Simulation summary

Within HSEsol, yttrium at the calcium position (10-fold site) in triclinic Pt2Ca5 (P-1) (substituted fraction x = 1/20) is found to have a D(E) averaged from about 0.4 eV below to about 0.4 eV above E_F of 0.470 states/eV per atom. I substituting for Br (site 1 of 3) in C6NH6Br3 (P21/m) (1 in 6) was studied in rev-vdW-DF2, where its substitution energy equals 0.3 eV. Within r2SCAN meta-GGA, the (010) surface of ScNb2B4 (Immm) (8.4 Å film) is found to have a work function of 4.3 eV. Within DFT (PBEsol), triclinic AuAg3Rb2Cs2S2Se2 (P1) (remark: doubtful: it relaxed to a cell whose proportions differ from the given one's by over 8%) is found to have a conduction-band effective mass of 0.43 m_e. orthorhombic Ga2AlCu2Sc (Cccm) was studied in DFT (PBEsol), where its formation energy per atom equals -0.3 eV per atom. monoclinic Y2Ba2O5 (010) (C2/m) (4.3 Å thick) was studied in DFT (PBEsol), where its valence band maximum below the vacuum level equals 3.7 eV. Ba2ZnBi2 (Cmc21) was studied in HSE06 hybrid DFT, where its theoretical largest energy gap near the Fermi level equals 0.315 eV and its theoretical E_LUMO − E_HOMO equals 0.315 eV. The (100) surface of CdZnSSe (Pmn21) (6.1 Å film) was studied in HISS, where its theoretical direct band gap equals 3.444 eV. As measured, Cd0.5Zn0.5S0.5Se0.5 (wurtzite, P63mc) has a band gap of 2.45 eV (film, 300 K, optical transmission). Within HSE06 hybrid DFT, a neutral argon interstitial defect in monoclinic CuBa2Si2O7 (C2/c) (24-atom supercell) (remark: doubtful) is found to have a theoretical largest energy gap near the Fermi level of 3.508 eV. Within mBEEF, a sheet of monoclinic MoWSnS6 (Cm) (number of layers: 1) (remark: doubtful: it includes the strain energy of another functional's geometry) is found to have a formation energy per atom of -0.4 eV per atom. Within HSE06 hybrid DFT, tetragonal Al3ZnCo2 (101) (P4/mmm) (5.5 Å thick) is found to have a D(E) averaged from about 0.2 eV below to about 0.2 eV above E_F of 0.348 states/eV per atom, a near-E_F spin polarization of -2.48 % and a largest on-site spin moment of 1.773 μB. Within GW (G₀W₀@r²SCAN), HP2-SiS2 (P2_1/c) is found to have a theoretical largest energy gap near the Fermi level of 4.436 eV and a theoretical E_LUMO − E_HOMO of 4.436 eV. Within r2SCAN meta-GGA, germanium at the silicon position (3-fold site) in monoclinic RuCa2Si2 (C2/m) (substituted fraction x = 1/12) is found to have a D(E) averaged from about 0.4 eV below to about 0.4 eV above E_F of 0.493 states/eV per atom. Bromine at the arsenic position in SC16 GaAs (substituted fraction x = 1/16) was studied in DFT-LDA (remark: doubtful: it includes the strain energy of another functional's geometry), where its substitution energy equals 0.0 eV. Within HISS, monoclinic SnSr2S3 (001) (C2/c) (11.9 Å thick) is found to have an electron affinity of 1.3 eV. Within rev-vdW-DF2, a (0001) film of AuCo2Sc4 (thickness ≈ 14 Å, indices referred to the ordered cell) is found to have a D(E) averaged from about 0.2 eV below to about 0.2 eV above E_F of 0.656 states/eV per atom. Within r2SCAN meta-GGA, a neutral W-on-Nb antisite in Nb3W (R-3m) (32-atom cell) is found to have a D(E) averaged from about 0.4 eV below to about 0.4 eV above E_F of 1.056 states/eV per atom. A neutral native mercury interstitial in orthorhombic HgCs2ClBr3 (Immm) (35-atom cell, chemical potentials of the pure elements) was studied in r2SCAN meta-GGA, where its E_form equals 0.6 eV. Within PET-OMat-S (machine-learned potential), silver at the calcium position in trigonal MgCa2BaSi2O8 (P-3) (substituted fraction x = 1/6) is found to have a substitution energy of 6.4 eV. Within PBEsol+DMFT, NaRhS2 (P-3m1) is found to have a maximum dynamically screened moment of a d shell in the paramagnetic state of 0.021 μB and a maximum equal-time d-shell moment of 1.158 μB. rhombohedral In2S3 (11-20) (R-3c) (6.6 Å thick) was studied in HSE12s, where its theoretical direct band gap equals 1.900 eV. Measurements on bulk In2S3 (β, tetragonal, spinel type, I41/amd) find a smallest direct gap of 2.03 eV. The neutral nickel vacancy in tetragonal NiPd3Se4 (P4_2/m) (32-atom cell, chemical potentials of the pure elements) was studied in DFT (PBEsol), where its E_form equals 1.5 eV. tetragonal Al3Au4Sr2Ge (P-4m2) was studied in r2SCAN meta-GGA, where its unit-cell parameter a equals 4.511 Å and its cell length c equals 10.46 Å. Within HSE06+D3, a sheet of rhombohedral PdNa2Cl6 (R-3) (2L) is found to have an average nearest-neighbor distance of 2.419 Å, a vertical distance between the top and bottom atoms of 8.241 Å and a mean spacing of neighbouring layers of 5.543 Å.